First-principles data

With HSE06+D3, we obtain for SiCl$_{4}$ [I-43m, cubic] (P = 1.5 GPa) an atomic volume of 29.0 A^3/atom. Calculations on Ag2HgGeSe4 [Pmn21] with GGA-PBEsol yield an atomic volume of 25.8 A^3/atom. Calculations on TlScSe$_{2}$O$_{8}$ [P-3m1, trigonal] with GGA-PBEsol yield an atomic volume of 17.1 A^3/atom. With WC, we obtain for TaTiBa$_{2}$O$_{6}$ [Fm-3m, cubic] (P = 3 GPa) an atomic volume of 13.0 A^3/atom. Calculations on SnMgLi$_{2}$Te$_{4}$ [I-4, tetragonal] with r²SCAN yield an atomic volume of 33.0 A^3/atom. Calculations on TaAlPb$_{2}$O$_{6}$ [R-3, rhombohedral] with rev-vdW-DF2 yield an atomic volume of 15.6 A^3/atom. Calculations on MoTiAs$_{2}$ [Pmc2$_{1}$, orthorhombic] with GGA-PBEsol yield an atomic volume of 16.2 A^3/atom. With GGA-PBEsol, we obtain for In3Al3N2As4 [P3m1] an atomic volume of 20.8 A^3/atom. With GGA-PBEsol, we obtain for AlLiTl$_{2}$H$_{6}$ [Fm-3m, cubic] an atomic volume of 11.7 A^3/atom. With HSE, we obtain for Sn$_{6}$Ru$_{5}$Fe [C2/m, monoclinic] an atomic volume of 19.3 A^3/atom. Calculations on Fr$_{3}$HI$_{2}$ [P-3m1, trigonal] with PET-MAD-S 1.6+D3(BJ) (machine-learned potential) yield an atomic volume of 49.0 A^3/atom. Calculations on Ti5Ir4Al [P4/mmm] with HSE yield an atomic volume of 15.0 A^3/atom. With PET-OMat-S (machine-learned potential), we obtain for Ti$_{5}$Se$_{4}$ [I4/m, tetragonal] (P = 2.5 GPa) an atomic volume of 17.9 A^3/atom. Calculations on AlCuNi [Imma, orthorhombic] (P = 1.5 GPa) with GGA-PBEsol yield an atomic volume of 12.1 A^3/atom. With PET-OMat-S (machine-learned potential), we obtain for Ti4Co5Al [P4/mmm] an atomic volume of 13.0 A^3/atom. With GGA-PBEsol, we obtain for In$_{8}$As$_{3}$Sb$_{5}$ [C222, orthorhombic] (-0.8% axial strain in the [100] direction) an atomic volume of 25.0 A^3/atom. With MS-PBEl, we obtain for CoPdSr$_{2}$Si$_{2}$ [P-4m2, tetragonal] an atomic volume of 25.0 A^3/atom. Calculations on CoFe$_{7}$ [Pmmm, orthorhombic] with r²SCAN yield an atomic volume of 11.6 A^3/atom. Calculations on Ga$_{2}$Ag$_{3}$Ni$_{3}$ [Pmmm, orthorhombic] with MACE-MPA-0 (machine-learned potential) yield an atomic volume of 14.3 A^3/atom. With GGA-PBEsol, we obtain for InAgIrMg [P4$_{2}$/mmc, tetragonal] an atomic volume of 16.7 A^3/atom. With SevenNet-0 (machine-learned potential), we obtain for TiLiK$_{2}$Cl$_{6}$ [P-3m1, trigonal] an atomic volume of 26.5 A^3/atom. With GGA-PBEsol, we obtain for CdPb$_{3}$SSe$_{3}$ [P4mm, tetragonal] an atomic volume of 26.2 A^3/atom. With PET-OMAD-S (machine-learned potential), we obtain for Ge5Si10C [P3m1] (+1% biaxial strain in the (0001) plane) an atomic volume of 19.9 A^3/atom. With GGA-PBEsol, we obtain for MnCu$_{2}$SiS$_{3}$Se [Cm, monoclinic] an atomic volume of 18.7 A^3/atom. Calculations on C$_{18}$H$_{12}$AuS$_{12}$ [P-1, triclinic] with rVV10 yield an atomic volume of 12.8 A^3/atom. As measured, it has a volume of 13.08 Å³/atom (300 K, diffraction). With WC, we obtain for HgCN$_{2}$ [R-3m, rhombohedral] an atomic volume of 14.0 A^3/atom. Experiment gives HgCN2 (P21/c) a volume of 15.25 Å³/atom (diffraction). With rVV10, we obtain for C14H12N2O4 [P-1] (+1.6% biaxial strain in the (001) plane) an atomic volume of 9.3 A^3/atom. As measured, unstrained C14H12N2O4 (P-1) has a volume of 9.58 Å³/atom (150 K, diffraction). Calculations on GaNi$_{2}$Mo [P4/mmm, tetragonal] with MS2 yield an atomic volume of 12.2 A^3/atom. Calculations on BiSn$_{2}$Ag$_{6}$Co$_{3}$ [P3m1, trigonal] with r2SCAN+rVV10 yield an atomic volume of 17.4 A^3/atom. With GGA-PBEsol, we obtain for NbN [I4$_{1}$md, tetragonal] an atomic volume of 10.7 A^3/atom. Measurements on NbN (Fm-3m) find a volume of 10.57 Å³/atom (diffraction). Calculations on Cu$_{3}$FeHf$_{4}$ [Pmmm, orthorhombic] ((001)-plane biaxial strain: +2.4%) with PET-OMat-S (machine-learned potential) yield an atomic volume of 16.9 A^3/atom. With r2SCAN+D3(BJ), we obtain for Pt$_{5}$S$_{3}$Se$_{6}$Te [P3m1, trigonal] ((0001)-plane biaxial strain: +1.5%) an atomic volume of 20.4 A^3/atom.